Simulation summary

[r2SCAN+D4] magnesium oxide (MgO) (Fm-3m): atomic volume = 9.1 Å³ per atom; vs experimental value: volume = 9.35 Å³/atom (300 K, diffraction)
[optB88-vdW] CsInS2 (I4/mcm): atomic volume = 30.6 Å³ per atom
[DFT (PBEsol)] Ca2LaBiO6 (R-3): atomic volume = 15.2 Å³ per atom
[DFT (PBEsol)] CaIrB (P-6m2) (remark: without LO-TO splitting): maximum zone-center phonon frequency (no LO-TO splitting) = 647 1/cm